{"formula": "Ba2MgSeO6", "sg": "Fm-3m", "case": "-2.4% biaxial strain in the (001) plane", "xc": "DFT-r2SCAN", "cell volume per atom [Å^3/atom]": 12.3}
{"formula": "ordered BaAl1.5In0.5O4", "sg": "P3", "xc": "DFT-PBEsol", "cell volume per atom [Å^3/atom]": 15.7}
{"formula": "W2TiMoTe8", "sg": "P3m1", "xc": "r2SCAN+rVV10", "cell volume per atom [Å^3/atom]": 26.3}
{"formula": "C6H14N4O4Te2", "sg": "P-1", "case": "at p = 0.5 GPa", "xc": "r2SCAN+D3(BJ)", "cell volume per atom [Å^3/atom]": 11.1}
{"formula": "ZrAu3", "sg": "Pmmn", "case": "-1.5% biaxial strain parallel to (010)", "xc": "DFT-r2SCAN", "cell volume per atom [Å^3/atom]": 18.1}
{"formula": "CaSeF", "sg": "C2/m", "xc": "DFT-r2SCAN", "cell volume per atom [Å^3/atom]": 21.4}
{"formula": "Pb2CdHgSe4", "sg": "P3m1", "xc": "DFT-HSE06", "cell volume per atom [Å^3/atom]": 33.9}
{"formula": "ordered Mg0.5Cd0.5S", "sg": "Pmc21", "xc": "AM05", "cell volume per atom [Å^3/atom]": 24.2}
{"formula": "Cd2LaPt", "sg": "Cmcm", "xc": "DFT-PBEsol", "cell volume per atom [Å^3/atom]": 22.5}
{"formula": "Pd2Si3", "sg": "P-4c2", "xc": "PET-OMat-S (machine-learned potential)", "cell volume per atom [Å^3/atom]": 15.7}
{"formula": "C2N2", "sg": "Pbca", "xc": "r2SCAN+D3(BJ)", "cell volume per atom [Å^3/atom]": 15.9}
{"formula": "TaNbO5", "sg": "Pm", "case": "at 10 GPa", "xc": "DFT-r2SCAN", "cell volume per atom [Å^3/atom]": 12.3}
{"formula": "Li2MgSnTe4", "sg": "I-4", "xc": "DFT-r2SCAN", "cell volume per atom [Å^3/atom]": 33.0}
{"formula": "VSn2PtTe8", "sg": "P-3m1", "xc": "rev-vdW-DF2", "cell volume per atom [Å^3/atom]": 28.6}
{"formula": "Pd3Ag2", "sg": "P4/mmm", "xc": "EAM (force field)", "cell volume per atom [Å^3/atom]": 15.5}
{"formula": "FeSi-type RuGe", "xc": "DFT-PBEsol", "cell volume per atom [Å^3/atom]": 14.1}
{"formula": "Rb3ClBr2", "sg": "P-3m1", "xc": "SevenNet-l3i5 (machine-learned potential)", "cell volume per atom [Å^3/atom]": 41.3}
{"formula": "PtAgCuAl", "sg": "Pmmm", "xc": "PET-OMat-S (machine-learned potential)", "cell volume per atom [Å^3/atom]": 14.7}
{"formula": "Nb2Fe3Ni", "sg": "R-3m", "case": "parallel spin configuration", "xc": "AM05", "cell volume per atom [Å^3/atom]": 12.5}
{"formula": "ScSbY2O6", "sg": "R3", "xc": "DFT-PBEsol", "cell volume per atom [Å^3/atom]": 13.5}
{"formula": "vacancy-ordered double perovskite Rb2SeBr6", "case": "+2.4% [111] uniaxial strain", "xc": "SevenNet-l3i5 (machine-learned potential)", "cell volume per atom [Å^3/atom]": 36.1}
{"formula": "InNbO4", "sg": "Cc", "xc": "DFT-HSE06", "cell volume per atom [Å^3/atom]": 12.2, "experiment": "InNbO4 (P2/c): volume 11.96 Å³/atom (diffraction)"}
{"formula": "Ti2Cu3Ag3", "sg": "Pmm2", "xc": "DFT-r2SCAN", "cell volume per atom [Å^3/atom]": 14.9}
{"formula": "Rb2PuO2Cl4", "sg": "C2/m", "xc": "mBEEF", "cell volume per atom [Å^3/atom]": 27.8, "experiment": "volume 26.12 Å³/atom (100 K, diffraction)"}
{"formula": "WIr2", "sg": "C2/m", "xc": "DFT (LDA)", "cell volume per atom [Å^3/atom]": 14.3}
{"formula": "wolframite-type NiWO4", "case": "+2% biaxial strain parallel to (010)", "xc": "SevenNet-0 (machine-learned potential)", "cell volume per atom [Å^3/atom]": 11.5, "experiment": "unstrained NiWO4 (P2/c): volume 10.65 Å³/atom (diffraction)"}
{"formula": "CoCuSn6", "sg": "R-3", "xc": "DFT-PBEsol", "cell volume per atom [Å^3/atom]": 22.6}
{"formula": "Ga3In4As4Sb3", "sg": "R3m", "case": "-2% biaxial strain parallel to (0001)", "xc": "SOGGA11", "cell volume per atom [Å^3/atom]": 28.2}
{"formula": "NaBeP", "sg": "P63/mmc", "xc": "DFT-r2SCAN", "cell volume per atom [Å^3/atom]": 17.0}
{"formula": "ordered TiIn0.5Al0.5", "sg": "P4/mmm", "xc": "AM05", "cell volume per atom [Å^3/atom]": 17.1}
{"formula": "Au2Al", "sg": "P63/mmc", "xc": "DFT-r2SCAN", "cell volume per atom [Å^3/atom]": 16.6}
{"formula": "Mg2PbF6", "sg": "P-31m", "xc": "DFT-PBEsol", "cell volume per atom [Å^3/atom]": 13.9}